Within PET-MAD-S 1.6 (machine-learned potential), Re₃B in Cmcm, #63 is found to have an average volume per atom of 12.4 A^3/atom. In the lab, it shows a volume of 12.21 Å³/atom (diffraction).

Ru₄GeSi₃ in Pm, #6 was studied in r2SCAN+rVV10, where its average DOS within approximately ±0.2 eV of the Fermi level equals 0.640 states/eV per atom.

A sheet of ScBCO (on the lattice of InBCO) was studied in GGA-PBE (remark: doubtful), where its conduction band minimum below the vacuum level equals 4.35 eV.

ScGaS₂Se in P2/m, #10 was studied in GGA-PBEsol, where its average volume per atom equals 21.6 A^3/atom.

Within GGA-PBE, antiperovskite Sc₃AlN (on the lattice of Sc3InN) is found to have an average nearest-neighbor distance of 2.422 Å and a ⟨d⟩ from the Al site to its 12 NNs of 3.163 Å.

Within GGA-PBE, Pb₂CGe in P-4m2, #115 (remark: without LO-TO splitting) is found to have a highest-frequency Γ mode without LO–TO splitting of 413 cm^-1.

BiInGa₂O₆ in P-3m1, #164 was studied in LAK, where its calculated band gap equals 1.57 eV.

Within PET-MAD-S 1.6 (machine-learned potential), Cd₃ZnSe₄ in Cmmm, #65 is found to have a formation energy per atom of -0.62 eV/atom.

Within GGA-PBE, high-temperature cubic Ni₃Sn is found to have a formation energy per atom of -0.11 eV/atom. Experiment gives Ni3Sn (MgCd3 type, P63/mmc) a formation enthalpy of -24.6 kcal/mol (298 K).

Within HSE06@PBE, GeSi₇ in Amm2, #38 (at 4.5 GPa) is found to have a calculated Eg (direct) of 1.126 eV.

Within GGA-PBE, HfMoN₂ in P-3m1, #164 is found to have a volumetric mass density of 11.39 g/cm³, an average nearest-neighbor distance of 2.229 Å, a unit-cell parameter a of 2.962 Å, a lattice constant c of 5.805 Å and a ⟨d⟩ from the Hf site to its 6 NNs of 2.271 Å.

Within GGA-PBE, MgScTe₂I in I-4m2, #119 is found to have a lowest q = 0 optical phonon frequency ν_opt (minus sign if imaginary) of -67.52 cm^-1.

SnSi₃C₂Ge₂ in P3m1, #156 was studied in GFN1-xTB (tight binding), where its average DOS within approximately ±0.2 eV of the Fermi level equals 0.271 states/eV per atom.

Within MACE-MPA-0 (machine-learned potential), Ag₃Pd₃Sn₂ in Pm, #6 (remark: doubtful: it relaxed to a cell whose proportions differ from the given one's by over 8%) is found to have a K0 of 96 GPa.

CdZnS₂ in P-4m2, #115 was studied in PET-OMAD-S (machine-learned potential), where its average volume per atom equals 21.8 A^3/atom.

Within r²SCAN, Sb₂AlP₃ in P-3m1, #164 (remark: doubtful: it includes the strain energy of another functional's geometry) is found to have a formation energy per atom of 0.04 eV/atom.

Within GGA-PBE, a sheet of PbO (+3% uniaxial strain in its plane, at right angles to a shortest lattice vector) is found to have an energy relative to the unstrained structure of -0.019 meV atom⁻¹ and an in-plane uniaxial stress (+ tensile, − compressive) of 0.002 N/m.

Within rVV10, PbGe in P6₃mc, #186 (-0.75% biaxial strain in the (11-20) plane) is found to have an average volume per atom of 34.2 A^3/atom.

Within GGA-PBE, aluminium tantalate in Pbcn, #60 is found to have an average electron effective mass of 0.91 mₑ.

GaAlP₂ in P3m1, #156 (at 0.5 GPa) was studied in GFN1-xTB (tight binding) (remark: without LO-TO splitting), where its highest-frequency Γ mode without LO–TO splitting equals 375 cm^-1.

hafnium zirconate in Cmmm, #65 was studied in GGA-PBEsol, where its VRH shear modulus G equals 100.4 GPa, its modulus of elasticity (Hill average) equals 261.4 GPa, its polycrystalline Poisson's ratio ν (Hill average) equals 0.302, its speed of sound (longitudinal, polycrystalline) equals 6.927 km/s and its aggregate shear-wave velocity VS equals 3.692 km/s.

Within PBE+D3(BJ), 1T-SnSSe (remark: doubtful) is found to have an average high-frequency dielectric constant of 10.23 and a n_avg (long-wavelength limit, mean over directions) of 3.199.

Within GLLB-SC, In2O3 in P3121 (remark: doubtful) is found to have a hole effective mass mh* harmonically averaged over directions of 2.264 mₑ.

Within GGA-PBE, GaAl₄Sb₅ in Cm, #8 (-1.2% biaxial strain in the (100) plane) is found to have a hole effective mass mh* harmonically averaged over directions of 0.141 mₑ, an energy relative to the unstrained structure of 2.762 meV atom⁻¹ and a ⟨σ∥⟩ (tension positive) of -1.228 GPa.

MgHf₂O₅ in Cmcm, #63 was studied in HSE06@PBE, where its calculated band gap equals 6.55 eV.

Cu₂GaScO₄ in P-3m1, #164 (on the lattice of Cu2GaAlO4) was studied in GW (G₀W₀@PBE), where its calculated band gap equals 2.66 eV.

Ti₃V₂CN₄ in R-3m, #166 (-2.4% uniaxial strain along [11-20]) was studied in GFN1-xTB (tight binding), where its average volume per atom equals 8.4 A^3/atom.

Zr₂GeSiO₈ in I-4, #82 (-1% biaxial strain in the (001) plane) was studied in HSE06@PBE, where its calculated band gap equals 6.31 eV.

Within DFT-LDA, InGaAsSb in P3m1, #156 (+3% shear strain between [0001] and [1-100]) is found to have an energy relative to the unstrained structure of 1.867 meV atom⁻¹ and a shearing stress (τ) of 0.721 GPa.

trilithium antimonide in P4/mmm, #123 was studied in DFT-LDA (remark: doubtful: it includes the strain energy of another functional's geometry), where its formation energy per atom equals -0.49 eV/atom.

Within LAK, ZrTiSi₂ in Pmc2₁, #26 (remark: doubtful: it includes the strain energy of another functional's geometry) is found to have a formation energy per atom of -0.77 eV/atom.

Within revPBE, β-titanium is found to have a density of states at the Fermi energy of 2.289 states/eV per atom and an average Fermi velocity of 2.906 10⁵ m/s.